Simulation summary

DFT-PBEsol gives Li2CaI4 [C2/m] an electron effective mass of 0.73 electron masses.
GAM gives Ca4PoTe3 [#221] an electron effective mass of 0.40 electron masses.
DFT-r2SCAN gives ordered Mg0.2Cd0.8S [#119] an electron effective mass of 0.19 electron masses.
DFT-r2SCAN predicts that YLuZn2P2O2 [P2/m] has an electron effective mass of 0.39 electron masses.
DFT-HSE06 predicts that an isolated sheet of CdSnSCl2 [#63] (2 layers) has an electron effective mass of 0.48 electron masses.
rVV10 predicts that an isolated sheet of hafnium disulfide (HfS2) [#166] (3 layers) has an electron effective mass of 0.44 electron masses.
SOGGA gives copper indium sulfide (CuInS2) [#62] an electron effective mass of 0.08 electron masses. In the lab, CuInS2 (I-42d) shows an electron mass of 0.16 m_e.
DFT-r2SCAN predicts that Mg3BeC4N8 [#23] has an electron effective mass of 0.63 electron masses.
rVV10 gives copper germanate (CuGeO3) [#12] (remark: not the ground state) an electron effective mass of 1.66 electron masses.
DFT-PBEsol predicts that Ag2GaBS4 [#82] has an electron effective mass of 0.19 electron masses.
DFT-r2SCAN gives Ca3PbGe2O8 [#5] (remark: doubtful) an electron effective mass of 1.74 electron masses.
rVV10 predicts that LaAt3 [#63] has an electron effective mass of 1.73 electron masses.